Simulation summary

formula	space group	method	volume [Å3/atom]	expt.
Ac3Li2Tl4	C2/m, #12	r2SCAN	30.4	-
As4Fe4HfZr2	Pm, #6	r2SCAN	16.8	-
Al5Ni3Zr2	Cmc2_1, #36	r2SCAN	15.1	-
Au8Ge2In3	C2/m, #12	r2SCAN	20.6	-
FeHfIrTi	F-43m, #216	r2SCAN	15.5	-
AgBa3O	C2/m, #12	r2SCAN+rVV10	37.5	-
CoK5O2S	P4/mmm, #123	r2SCAN+rVV10	25.9	-
RbTl2NbBr8	P2/m	r2SCAN+rVV10	34.7	-
CeMnS3Tl	Pnma, #62	r2SCAN	24.5	-
AgCl6Rb4	P4/mnc, #128	r2SCAN+rVV10	29.7	-
AuK4O4	I4/m, #87	r2SCAN	18.4	-
AlC3Cr2Ti2 MAX phase	-	r2SCAN	11.0	-
C14H16N2NiO6	P21/c	r2SCAN+rVV10	8.4	-
Sr2RhIrO8	P-1	r2SCAN	14.5	-
I4K2Sn	Cmmm, #65	r2SCAN+rVV10	46.6	-
CsPbInCl6	P312	r2SCAN+rVV10	35.9	-
H2Hg3K2O10V2	C2/m, #12	r2SCAN	15.2	-
C8H8CuN14O4	P2_1/c, #14	r2SCAN+rVV10	10.2	-
AuMnTe2	P2_1/m, #11	r2SCAN+rVV10	27.9	-
Ca2Ga4NiPt3	P-4m2, #115	r2SCAN	18.2	-
BiIn3Te4	Immm	r2SCAN+rVV10	31.0	-
AgBr6LiNp	P-31c, #163	r2SCAN+U	29.6	-
AuBe5	F-43m, #216	r2SCAN	9.4	volume = 9.44 Å³/atom (diffraction)
AuGe2PtSc2	P3m1, #156	r2SCAN	18.1	-